With mBJ, we obtain for the lead zirconium titanium oxide Pb2ZrTiO6 (P4mm, no. 99) a calculated minimum direct energy gap of 2.839 eV. With PBEsol, we obtain for a sheet of ZrSSe a calculated minimum direct energy gap of 0.647 eV. With HSE06, we obtain for the lanthanum gold oxide LaAuO2 (R-3m, no. 166) a calculated minimum direct energy gap of 3.918 eV. Calculations on AlB7N8 (Imm2, no. 44) with PBEsol yield a calculated minimum direct energy gap of 2.767 eV. In experiments on Sb4Se3S3 (alloy, Pnma), the band gap is 1.33 eV (nanostructure, optical absorption). With PBE0@PBE, we obtain for Sb4Se3S3 (Pmn2_1, no. 31) a calculated minimum direct energy gap of 2.009 eV. With PBE0@PBE, we obtain for YGaAl4N6 (Cm) a calculated minimum direct energy gap of 4.791 eV. With r2SCAN, we obtain for the barium mercury hydride Ba2HgH6 (I4/mmm, no. 139) a calculated minimum direct energy gap of 1.749 eV. Calculations on GeF2 (Fm-3m, no. 225) with HSE06 yield a calculated minimum direct energy gap of 5.448 eV.